1. spinel S4Sc2Zn: r²SCAN V/N 20.7 Å3/atom
2. chalcopyrite cadmium germanium diphosphide (#122): r²SCAN cell length a 5.762 Å, c-axis length 10.842 Å [experiment: a = 5.741, c = 10.775 Å]
3. BLi2Pd3 (#212): RPBE speed of sound for longitudinal waves 4.58 km/s, transverse elastic wave velocity 2.03 km/s, Debye characteristic temperature 282 K [experiment: Debye temperature = 228 K (calorimetric, specific heat)]
4. austenitic GaMnNi2: HSE06+D3 net spin moment 1.50 μB/atom [experiment: saturation moment per atom = 1.04 μB (L21, spontaneous magnetisation at 4.2 or 5 K)]
5. alpha-elemental gadolinium: BLYP cell length a 3.676 Å, c-axis length 5.844 Å [experiment: a = 3.63, c = 5.78 Å (cph)]
6. hexagonal gallium monosulfide: BEEF-vdW effective isotropic shear modulus μ 14.5 GPa, polycrystalline Young's modulus E 36.6 GPa, Poisson's ratio (polycrystalline average) 0.268, stiffness matrix element C11 98.0 GPa, stiffness matrix element C12 23.2 GPa, stiffness matrix element C13 4.9 GPa [experiment: C11 = 122 GPa (Brillouin scattering by Polian et al.), C12 = 33.4 GPa (Brillouin scattering by Polian et al.), C13 = 14.3 GPa (single crystal)]
7. Ru2Si2U (#139): vdW-DF2 V/N 17.9 Å3/atom [experiment: volume = 17.16 Å³/atom (diffraction)]
8. delafossite CuAlO2 (R-3m), on the r2SCAN structure: r2SCAN with independent particles and r2SCAN's gap ε_∞ 5.27 [experiment: electronic permittivity = 5.1 (single crystal, in the basal plane, fit to refractive-index dispersion from interference fringes)]
9. γ-indium(II) selenide: r²SCAN V/N 30.8 Å3/atom
10. diopside (calcium magnesium disilicate): AM05 stiffness matrix element C33 254 GPa, stiffness matrix element C44 74.0 GPa, stiffness matrix element C66 64.9 GPa
11. perovskite KZnF3 (Pm-3m): r2SCAN+D4 V/N 13.2 Å3/atom [experiment: volume = 13.29 Å³/atom (diffraction)]
12. forsterite (Mg2SiO4) (Pnma): MS2 cell length a 10.168 Å, cell length b 5.963 Å, c-axis length 4.746 Å [experiment: a = 10.201, b = 5.984, c = 4.755 Å (diffraction, on the paper's own axes)]
13. YbB6 (ytterbium hexaboride) (#221): vdW-DF-cx net spin moment 0.00 μB/atom
14. Mo4O15Y2 (#14): HSE calculated energy gap 4.94 eV [experiment: optical gap = 3.5 eV (roughly, from a Tauc plot for an indirect gap, at an unstated temperature, by diffuse reflectance, on a powder)]
15. potassium blue bronze (K3Mo10O30): revPBE+D3 ΔH_f -1.88 eV/atom
16. CdCl2-type CoCl2 (R-3m), on the r2SCAN+U+rVV10 structure: mBJ calculated minimum vertical gap between the valence and conduction bands 4.12 eV [experiment: optical gap = 3.35 eV (single crystal, charge-transfer absorption edge)]
17. pyrochlore silver metaantimonate: HSE ΔH_f -1.02 eV/atom
18. SrFe2As2 (strontium iron arsenide) (#139): revPBE (remark: without LO-TO splitting) highest phonon wavenumber at q = 0 (without LO–TO splitting) 263 cm-1 [experiment: highest zone-centre phonon = 264 cm⁻¹ (tetragonal ThCr2Si2 type, 300 K, polarized Raman scattering)]
19. Ba3ClInS4 (#140): PBE+D3 cell length a 8.303 Å, c-axis length 14.403 Å [experiment: a = 8.361, c = 14.381 Å (296 K, diffraction)]
20. CeNaP2Se6 (#14): BLYP cell length a 13.042 Å, cell length b 7.977 Å, c-axis length 12.163 Å, interaxial angle β 113.42 °
21. Heusler Ru2SnTi: r²SCAN cell length a 6.253 Å
22. rocksalt rubidium chloride: HSEsol calculated minimum vertical gap between the valence and conduction bands 6.23 eV [experiment: band gap = 8.2 eV (rocksalt, 80 K, direct, Γ15(3/2)-Γ1 interband threshold, optical absorption)]
23. α-elemental thallium: OFR2 V/N 28.9 Å3/atom [experiment: volume = 28.04 Å³/atom (5 K, diffraction)]
24. EuBiW2O9 (Pnma): BLYP cell length a 33.401 Å, cell length b 5.813 Å, c-axis length 4.058 Å [experiment: a = 32.295, b = 5.652, c = 3.985 Å (293 K, diffraction, on the paper's own axes)]